Young's modulus: calculated and measured

rutile TiO2
- calculated, CHGNet 0.3.0 (machine-learned potential): 236.1 GPa
- calculated, HSE06: 323.3 GPa
- calculated, PBEsol: 287.6 GPa
- calculated, LDA: 291.7 GPa
- calculated, r2SCAN0: 341 GPa
- measured: 290 GPa (rutile)
- measured: 283 GPa (rutile, ceramic)

AlB2-type NbB2 (P6/mmm)
- calculated, HSE06: 531.2 GPa
- calculated, PBE: 494 GPa
- calculated, PBEsol: 530 GPa
- calculated, CHGNet 0.3.0 (machine-learned potential): 143.1 GPa
- calculated, LDA: 544 GPa
- measured: 637 GPa (ε, AlB2 type)
- measured: 630 GPa
- measured: 539 GPa (powder)
- measured: 637.43 GPa (293 K)

3C-GaP
- calculated, PET-MAD-S 1.6 (machine-learned potential): 123 GPa
- calculated, PBEsol: 131.9 GPa
- calculated, HSE06: 141 GPa
- calculated, SCAN: 139 GPa
- calculated, PBE: 125.6 GPa
- measured: 142.9 GPa (zincblende, isotropic polycrystal average)
- measured: 139 GPa (polycrystal, 298 K)

α-Ga
- calculated, r²SCAN: 103 GPa
- calculated, PET-OMAD-S (machine-learned potential): 68.21 GPa
- measured: 92.6 GPa (pseudotetragonal, 273 K)

MoCo2B4 (Immm)
- calculated, r²SCAN: 494 GPa
- calculated, PBE: 456 GPa
- measured: 420 GPa (nanoindentation)

pyrochlore Sm2Zr2O7
- calculated, r²SCAN: 245 GPa
- measured: 220.1 GPa (polycrystal, 100% dense, pulse-echo)
- measured: 231 GPa (powder)

cubic NiO
- calculated, PBE: 198 GPa
- calculated, HSE06: 276 GPa
- calculated, LDA: 207 GPa
- calculated, PBEsol: 205 GPa
- calculated, r²SCAN: 262 GPa
- measured: 231.9 GPa (single crystal, 298 K)
- measured: 220 GPa (298 K, fully dense)

Ta4AlC3 (P63/mmc)
- calculated, HSE06: 404 GPa
- calculated, PBEsol: 394 GPa
- calculated, PBE: 369 GPa
- calculated, PBE0: 398 GPa
- calculated, LDA: 405 GPa
- measured: 324 GPa